| formula | symmetry | system | functional | remark | result | experimental value |
|---|---|---|---|---|---|---|
| Li$_2$Bi$_2$Se$_3$S | Imm2 | - | LDA | - | volume 22.4 Å^3/atom | - |
| Sn3Si5 | Cmm2 | neutral Sn vacancy (next to 3 Si and 1 Sn), 32-atom cell | r2SCAN | - | mean radial shift ⟨Δr⟩ of the defect's first neighbours (negative if inward) -0.369 angstrom; maximum host-atom displacement 0.716 angstrom | - |
| HfTaRu$_2$O$_8$ | C2/m | - | SevenNet-0 (machine-learned potential) | - | E$_{form}$ -2.09 eV per atom | - |
| In$_2$Ga$_3$P$_3$As$_2$ | Cm | point defect In$_{Ga}^{0}$ (next to 1 As and 3 P), 30-atom cell | PBE0@PBE | - | calculated largest E$_g$ near the Fermi energy 1.885 eV; calculated HOMO-LUMO gap 1.885 eV | - |
| Na$_2$Re$_2$AsP | P4mm | point defect S$_{P}$, under +3% of biaxial strain in the (001) plane, 1 in 4 | PBE | - | energy of substitution 0.36 eV | - |
| K$_2$BiSbO$_6$ | R3 | - | LDA | - | bulk modulus B 72 GPa | - |
| Sn$_2$SiGe$_3$ | P3m1 | - | LDA | doubtful: it includes the strain energy of another functional's geometry | E$_{form}$ 0.08 eV per atom | - |
| TiNbAl$_6$ | P4/mmm | point defect Sn$_{Al}$ (next to 8 Al and 4 Nb), 1 in 24 | rev-vdW-DF2 | - | density of states within about 0.4 eV of the Fermi energy 0.303 states/eV per atom | - |
| C54 TiSi2 | Fddd | (001) surface, 8.6 Å film | LDA | - | work function Φ 3.90 eV | TiSi2 (Fddd): work function 4.1 eV |
| NbMoSe$_4$ | P-6m2 | point defect Cl$_{Se}$ (next to 3 Nb), 1 in 16 | rev-vdW-DF2 | - | density of states within about 0.4 eV of the Fermi energy 0.296 states/eV per atom | - |
| Sn$_3$S$_2$Se$_4$ | P-3m1 | point defect I$_{Se}$ (site 1 of 2), 1 in 16 | r2SCAN | doubtful: it includes the strain energy of another functional's geometry | energy of substitution 0.22 eV | - |
| CdSn$_2$CuO$_4$ | P4mm | - | r2SCAN+D3(BJ) | - | volume 14.5 Å^3/atom | - |
| Ir2PdNiGe4 | Pm | - | LDA | - | density of states within about 0.4 eV of the Fermi energy 0.289 states/eV per atom | - |
| WMoS$_3$Te | P3m1 | point defect In$_{W}$, 1 in 4 | r2SCAN+D3(BJ) | - | energy of substitution 4.18 eV | - |
| Nb$_2$W$_2$S$_5$Se$_3$ | P3m1 | point defect P$_{S}$ (site 1 of 5), 1 in 15 | GFN1-xTB (tight binding) | - | density of states within about 0.4 eV of the Fermi energy 0.597 states/eV per atom | - |
| WMoGe$_2$Si$_2$(1 1 0) slab | C2/m | 6.1 Å film | PBE | - | average nearest-neighbor distance 2.575 angstrom; film thickness (nucleus to nucleus) 5.069 angstrom; shortest interatomic distance 2.525 angstrom | - |
| Tl$_2$ClBr(11-20) slab | R-3m | 9.1 Å film | r2SCAN | - | ionization potential 5.73 eV | - |
| Mg$_2$SSe | P-4m2 | point defect Sb$_{Se}$, 1 in 8 | revTPSS | - | total magnetic moment per cell 1 μ_B; largest local magnetic moment (spin contribution) 0.271 μ_B | - |
| Ga$_2$TeSe | P-6m2 | point defect H$_{i}^{0}$, 32-atom cell | LDA | - | calculated HOMO-LUMO gap 0.000 eV | - |
| CaF2-type nickel disilicide(3 1 1) slab | - | 8.1 Å film | vdW-DF2 | - | density of states within about 0.2 eV of the Fermi energy 0.265 states/eV per atom | - |
| TiSnS$_4$ | P2/m | nanosheet, 1 layer | PBE+D3(BJ) | - | cleavage energy E$_{cl}$ 0.40 J m⁻² | - |
| Ge$_2$N$_2$O | Cmc2$_1$ | - | PBE | - | volume 14.4 Å^3/atom | volume 13.68 Å³/atom (diffraction) |
| SnO$_2$ (tin dioxide) | P6$_3$mc | - | r2SCAN+D3(BJ) | - | lattice parameter a 3.206 angstrom; c 8.671 angstrom; mass per unit volume 6.484 g/cm3; average nearest-neighbor distance 2.094 angstrom; average interlayer spacing 4.336 angstrom | SnO2 (phase not stated): density 6950 kg/m³, or 6.95 g/cm³ (tetragonal) |
| SrHfO$_3$ (strontium hafnate) | Cmcm | point defect N$_{O}$ (site 3 of 3), 4.17% N | PBEsol | - | calculated largest E$_g$ near the Fermi energy 2.834 eV; calculated HOMO-LUMO gap 0.329 eV | undoped SrHfO3 (cubic perovskite, Pm-3m): band gap 6.1 eV |
| SnGe | F-43m | - | PET-MAD-S 1.6 (machine-learned potential) | - | volume 29.1 Å^3/atom | - |
| BaSr$_2$P$_2$O$_8$ | R-3m | - | HSE06 | - | calculated largest E$_g$ near the Fermi energy 7.061 eV; calculated HOMO-LUMO gap 7.061 eV | - |
| In$_2$GaAlN$_4$ | I-4 | point defect Si$_{Ga}$, 1 in 4 | MACE-MPA-0 (machine-learned potential) | - | energy of substitution -1.57 eV | - |
| InAl$_3$As$_4$ | P-43m | point defect Pb$_{Al}$, 1 in 12 | PBE | - | energy of substitution 1.82 eV | - |
| Sn$_3$Ge$_5$S$_4$Se$_4$ | Pm | - | GLLB-SC | doubtful: differences from other cells or methods may come from unequal k-meshes, smearings or other settings | CBM effective mass 0.44 m_0 | - |
| Cd$_2$HgSeTe$_2$ | P3m1 | point defect Bi$_{Se}$, 1 in 4 | LAK | doubtful: it includes the strain energy of another functional's geometry | energy of substitution 2.31 eV | - |
| CuPt-type Ga$_2$AsSb(11-20) slab | - | 4.2 Å film | PBEsol | - | ionization potential 5.03 eV | - |
| Ti$_4$NiPt$_3$Si$_4$ | P-43m | - | PET-OMat-S (machine-learned potential) | - | transverse sound velocity v$_t$ of the polycrystalline aggregate 3.078 km s⁻¹; elastic-constant Debye temperature T$_D$ 402.4 K | - |